Simulation summary

We ran GGA-PBEsol on the (11-20) surface of CoPtSi4 (R-3m) (3.9 Å film) and found that its work function is 4.79 eV. When hexagonal close-packed Os(0001) (13.0 Å thick film) is calculated with r²SCAN, the work function is 5.38 eV. Experimentally, it has a work function of 5.59 eV (single crystal, (0001) face). We ran r²SCAN on B2 AlSc(110) (Pm-3m) (21.3 Å thick film) and found that its work function is 3.71 eV. We ran optB88-vdW on the (010) surface of HfZr2TiN2 (Amm2) (7.6 Å film) and found that its work function is 2.82 eV. When cubic AlNi2Nb(110) (Fm-3m) (6.3 Å thick film) is calculated with LDA, the work function is 4.21 eV. We ran PBEsol+D3(BJ) on tetragonal Be2CaGe2(100) (P4/nmm) (10.1 Å thick film) and found that its work function is 4.11 eV. We ran GGA-PBEsol on the (11-20) surface of LaNi2Si (R-3m) (4.0 Å film) and found that its work function is 3.77 eV. When γ′-AlCu3(100) (8.3 Å thick film) is calculated with r²SCAN, the work function is 4.88 eV. When a thin film exposing the (110) face of TiCo (around 8 angstroms thick, outermost titanium swapped out for gallium) is calculated with GGA-PBE, the work function is 4.69 eV. We ran r²SCAN on an ultrathin sheet of tetragonal Ge2Si (I4/mmm) (2L) and found that its work function is 4.71 eV. We ran rVV10 on an ultrathin sheet of orthorhombic C (Fmmm) (4L) and found that its work function is 4.39 eV. In experiments on C (graphene monolayer, P63/mmc), the work function is 4.4 eV (monolayer, UPS). We ran r²SCAN on a thin film exposing the (110) face of Al2NiRu (around 10 angstroms thick, outermost aluminum swapped out for germanium) and found that its work function is 4.72 eV.